First-principles data

Q: What does SOGGA give for triclinic AgCuCdGeSe3S in P1?
A: The average volume per atom is 23 Å3/atom.

Task: estimate the LDA result for Rb2SeI6 in Fm-3m.
Answer: average volume per atom 36 Å3/atom

Task: estimate the PBEsol result for rhombohedral In2Ga3AsBi4 in R3m.
Answer: average volume per atom 32 Å3/atom

Task: estimate the PBEsol result for B2 CoGa (ε = +2% along [001], all other strain components zero).
Answer: total energy per atom referenced to zero strain 3.199 meV atom⁻¹ and longitudinal stress in uniaxial tension (+) or compression (−) 4.392 GPa

Task: estimate the PBEsol result for tetragonal HfTi2GaB in P4/mmm.
Answer: C33 337.7 GPa, C44 72.23 GPa, Poisson's ratio (Voigt–Reuss–Hill average) 0.211, longitudinal wave velocity of the polycrystalline aggregate 6.016 km/s, polycrystalline shear wave velocity 3.642 km/s and Debye temperature from elastic wave velocities 475.9 K

Task: estimate the HSE06 result for orthorhombic In2AlBN4 in Amm2 (remark: without LO-TO splitting).
Answer: highest Γ-point phonon frequency 800 cm-1

Task: estimate the optB88-vdW result for tetragonal W2IrRu in P4/mmm.
Answer: formation energy per atom -0.1 eV atom⁻¹

Q: What does PBEsol give for triclinic InPS3Se in P1 (ε = +3% along [001], all other strain components zero) (remark: without LO-TO splitting)?
A: The highest Γ-point phonon frequency is 532 cm-1.

Q: What does N12-SX give for V in Im-3m (started as R-3m)?
A: The average volume per atom is 13 Å3/atom.
In the lab, it shows a volume of 13.78 Å³/atom (diffraction).

Task: estimate the r²SCAN result for TiCu2Al in F-43m.
Answer: D_calc 6.231 g/cm3, average nearest-neighbor distance 2.595 angstrom, lattice parameter a 5.993 angstrom and average distance from the Al site to its 8 nearest neighbors 2.595 angstrom

Task: estimate the r²SCAN result for tetragonal Nb2Ga in I4/mmm.
Answer: average DOS within approximately ±0.2 eV of the Fermi level 0.932 states/eV per atom and ⟨vF⟩ 2.858 10⁵ m/s

Q: What does mBEEF give for monoclinic MoAs2 in C2/m?
A: The average DOS within approximately ±0.2 eV of the Fermi level is 0.278 states/eV per atom.

Task: estimate the r2SCAN-L result for orthorhombic TiNb2TaC4 in Pmmm.
Answer: average volume per atom 11 Å3/atom

Task: estimate the MACE-MPA-0 (machine-learned potential) result for cubic La6Al2O in Fm-3m (ε = +1.5% along [110], all other strain components zero) (remark: without LO-TO splitting).
Answer: highest Γ-point phonon frequency 239 cm-1

Task: estimate the PBEsol result for tetragonal CaZn2SSe2 in I-4m2 (remark: without LO-TO splitting).
Answer: highest Γ-point phonon frequency 298 cm-1

Q: What does r2SCAN+D3(BJ)-ATM give for hexagonal RbScO2 in P63/mmc (under 4.5 GPa pressure)?
A: The calculated Eg is 4.0 eV.